{"compound": "orthorhombic Cs2HgSe2", "space_group": "Pbam, #55", "system": "on the r2SCAN+rVV10 structure", "method": "HISS", "calculated smallest direct band-gap energy Eg,dir [eV]": 3.24, "experimental value": "optical gap 3.0 eV (at an unstated temperature, by diffuse reflectance, on a powder)"}
{"compound": "cubic Cs2AgInCl6", "method": "HSEsol", "calculated smallest direct band-gap energy Eg,dir [eV]": 2.33}
{"compound": "beta-Ga2O3", "space_group": "C2/m, #12", "system": "on the r2SCAN structure", "method": "r2SCAN0", "calculated smallest direct band-gap energy Eg,dir [eV]": 5.37, "experimental value": "smallest direct gap 4.9 eV (β, ARPES)"}
{"compound": "monoclinic NbF5", "space_group": "C2/m, #12", "method": "DFT-HSE06", "remark": "it relaxed far from the starting structure", "calculated smallest direct band-gap energy Eg,dir [eV]": 7.21}
{"compound": "orthorhombic Cu2ZnSiS4", "space_group": "Pmn21, #31", "method": "r2SCAN0", "calculated smallest direct band-gap energy Eg,dir [eV]": 3.69, "experimental value": "smallest direct gap 3.48 eV (wurtz-stannite, single crystal, E parallel to c, extrapolated to 0 K, piezoreflectance)"}
{"compound": "YNiSb", "space_group": "F-43m", "method": "HSEsol", "calculated smallest direct band-gap energy Eg,dir [eV]": 1.57}
{"compound": "tetragonal BaTiO3", "space_group": "P4mm", "method": "vdW-DF-cx", "calculated smallest direct band-gap energy Eg,dir [eV]": 2.21, "experimental value": "smallest direct gap 3.05 eV (tetragonal, single crystal, 298 K, from k^2 extrapolation, optical absorption edge)"}
{"compound": "NaInSe2", "space_group": "R-3m", "method": "DFT-PBE", "calculated smallest direct band-gap energy Eg,dir [eV]": 1.13}
{"compound": "ZnSeO3", "space_group": "Pbca", "method": "DFT-HSE06", "calculated smallest direct band-gap energy Eg,dir [eV]": 5.76}
{"compound": "defect chalcopyrite HgIn2Te4", "space_group": "I-4", "method": "HSE06+D3", "calculated smallest direct band-gap energy Eg,dir [eV]": 1.37, "experimental value": "band gap 0.86 eV"}
{"compound": "NaCl-type AgF", "system": "on the r2SCAN structure", "method": "DFT-HSE06", "calculated smallest direct band-gap energy Eg,dir [eV]": 3.05, "experimental value": "smallest direct gap 4.63 eV (single crystal, direct transition at zone centre)"}
{"compound": "rutile FeF2", "space_group": "P42/mnm", "method": "r2SCAN+D3", "remark": "D3 may have made this false", "calculated smallest direct band-gap energy Eg,dir [eV]": 1.28}